compound & symmetry & observed & functional & result \\
\hline
tetragonal lithium metaborate & - & - & derived from r2SCAN and from diffusion Monte Carlo on cohesion (with LDA's fixed nodes) & cohesive energy density (CED) from diffusion quantum Monte Carlo 0.833 eV/Å³ \\
BaBeO2 & Fd-3m & - & HSE06 & computed E_gap 3.85 eV \\
LuZrHgGa2 & Cmmm & - & r2SCAN & incompressibility 99 GPa \\
Ac2InSe4Cl & C2/m & - & r2SCAN+rVV10 & net spin moment 0.00 Bohr magnetons per atom \\
KCo2F6 & F-43m & - & r2SCAN+U & site magnetic moment (max.) 3.12 μB; magnetisation μ0M 0.09 T; energy advantage of parallel spin alignment over the best alternative arrangement -114.9 meV per magnetic atom \\
Ba2SbCl & P21/c & - & r2SCAN+rVV10 & E_f -1.95 eV per atom \\
NaMg3InTe5 & P3m1 & - & r2SCAN+rVV10 & computed smallest direct gap 1.19 eV \\
ordered NbCoGe0.5Si0.5 & R3m & - & r2SCAN & net spin moment 0.00 Bohr magnetons per atom \\
YNi2B2 & C2/c & - & r2SCAN+rVV10 & E_f -0.60 eV per atom \\
AgFe2OF5 & Imm2 & - & r2SCAN+U & cell volume per atom 12.9 A^3/atom \\
NaSnN & P63mc & volume 17.44 Å³/atom (220 K, diffraction) & r2SCAN & cell volume per atom 17.4 A^3/atom \\
Fe5Co2P & Cmcm & - & r2SCAN & cell volume per atom 11.6 A^3/atom \\